DFT results

Crystal, Space group, Case, expt., Functional, Remark, Result
trigonal I₂SrTi, No. 164, -, -, SevenNet-l3i5 (machine-learned potential), -, c44 19.27 GPa; Poisson's ratio (Voigt–Reuss–Hill average) 0.326; v_L (polycrystal) 2.723 km s⁻¹; aggregate shear-wave velocity V_S 1.384 km s⁻¹; Debye temperature derived from elastic moduli 147.9 K
rock salt zirconium monocarbide, No. 225, -, "C44 = 159.3 GPa (cubic, single crystal, 298 K), Poisson's ratio = 0.2 (single crystal, 298 K), longitudinal speed of sound = 8.24 km/s (298 K), Debye temperature = 587 K (diffraction)", WC, -, c44 158.5 GPa; Poisson's ratio (Voigt–Reuss–Hill average) 0.207; v_L (polycrystal) 8.384 km s⁻¹; aggregate shear-wave velocity V_S 5.098 km s⁻¹; Debye temperature derived from elastic moduli 716.3 K
rhombohedral Ge₇Si₄Sn₃, No. 160, "R3m configuration, 29% heteroatomic pairs", -, GFN1-xTB (tight binding), -, c44 25.13 GPa; Poisson's ratio (Voigt–Reuss–Hill average) 0.313; Vickers hardness predicted by an empirical model 4.290 GPa; v_L (polycrystal) 4.755 km s⁻¹; aggregate shear-wave velocity V_S 2.481 km s⁻¹; Debye temperature derived from elastic moduli 282.2 K
fluorite-type PtSn₂, No. 225, -, -, DFT (LDA), -, c44 23.32 GPa
VTaC2, P-6m2, -, -, SevenNet-l3i5 (machine-learned potential), -, c44 76.55 GPa; Poisson's ratio (Voigt–Reuss–Hill average) 0.375
LiBiO3, R-3, -, -, DFT (PBE), -, c44 1.16 GPa; Voigt–Reuss–Hill shear modulus 21.72 GPa; polycrystalline Young's modulus (Hill) 57.79 GPa; Poisson's ratio (Voigt–Reuss–Hill average) 0.331; v_L (polycrystal) 3.611 km s⁻¹; aggregate shear-wave velocity V_S 1.816 km s⁻¹
rhombohedral Cl₆PbSn, No. 146, -, -, PET-OMat-S+D3(BJ) (machine-learned potential), -, c44 5.22 GPa; Poisson's ratio (Voigt–Reuss–Hill average) 0.318
NbFe6Si6, P6/mmm, -, -, SevenNet-0 (machine-learned potential), -, c44 35.99 GPa; Poisson's ratio (Voigt–Reuss–Hill average) 0.371; v_L (polycrystal) 6.514 km s⁻¹; aggregate shear-wave velocity V_S 2.946 km s⁻¹; Debye temperature derived from elastic moduli 434.0 K
Hg3Zn3STe5, P3m1, -, -, MACE-MPA-0+D3(BJ) (machine-learned potential), -, c44 12.11 GPa; Poisson's ratio (Voigt–Reuss–Hill average) 0.371; v_L (polycrystal) 3.060 km s⁻¹; aggregate shear-wave velocity V_S 1.385 km s⁻¹; Debye temperature derived from elastic moduli 149.1 K
rhombohedral BiFe₂O₆Ru, No. 146, -, -, PET-OMat-S (machine-learned potential), -, c44 48.61 GPa; Poisson's ratio (Voigt–Reuss–Hill average) 0.354; v_L (polycrystal) 5.448 km s⁻¹; aggregate shear-wave velocity V_S 2.587 km s⁻¹; Debye temperature derived from elastic moduli 378.9 K
chalcopyrite cadmium tin arsenide, -, -, "transverse speed of sound = 2.06 km/s, Debye temperature = 228 K (chalcopyrite, ceramic, calorimetric, heat capacity)", SevenNet-l3i5 (machine-learned potential), -, c44 19.71 GPa; Poisson's ratio (Voigt–Reuss–Hill average) 0.348; v_L (polycrystal) 3.602 km s⁻¹; aggregate shear-wave velocity V_S 1.740 km s⁻¹; Debye temperature derived from elastic moduli 188.5 K
wurtzite mercuric telluride, -, initial space group Cmc21, "HgTe (F-43m): Poisson's ratio = 0.344 (isotropic average of measured elastic constants), longitudinal speed of sound = 2.76 km/s (298 K), Debye temperature = 147 K", MACE-MPA-0 (machine-learned potential), -, c44 11.32 GPa; energy difference ΔE with respect to the wurtzite phase 0.00 meV/atom; Poisson's ratio (Voigt–Reuss–Hill average) 0.333; v_L (polycrystal) 2.678 km s⁻¹; aggregate shear-wave velocity V_S 1.340 km s⁻¹; Debye temperature derived from elastic moduli 134.2 K
hexagonal MoN₂Zr, No. 187, -, -, MACE-MPA-0 (machine-learned potential), doubtful: it relaxed to a cell whose proportions differ from the given one's by over 8%, c44 116.2 GPa; Poisson's ratio (Voigt–Reuss–Hill average) 0.324; v_L (polycrystal) 6.526 km s⁻¹; aggregate shear-wave velocity V_S 3.332 km s⁻¹; Debye temperature derived from elastic moduli 497.1 K
hexagonal ordered Hg₀.₅Zn₀.₅S, No. 186, -, -, MACE-MPA-0+D3(BJ) (machine-learned potential), -, c44 18.80 GPa; Poisson's ratio (Voigt–Reuss–Hill average) 0.357; v_L (polycrystal) 3.958 km s⁻¹; aggregate shear-wave velocity V_S 1.867 km s⁻¹; Debye temperature derived from elastic moduli 221.3 K
tetragonal Co₆TaTi, No. 123, -, -, SevenNet-l3i5 (machine-learned potential), -, c44 86.11 GPa; Poisson's ratio (Voigt–Reuss–Hill average) 0.351; v_L (polycrystal) 5.154 km s⁻¹; aggregate shear-wave velocity V_S 2.469 km s⁻¹; Debye temperature derived from elastic moduli 362.0 K
tetragonal CuI₂Na, No. 123, -, -, DFT (LDA), -, c44 12.70 GPa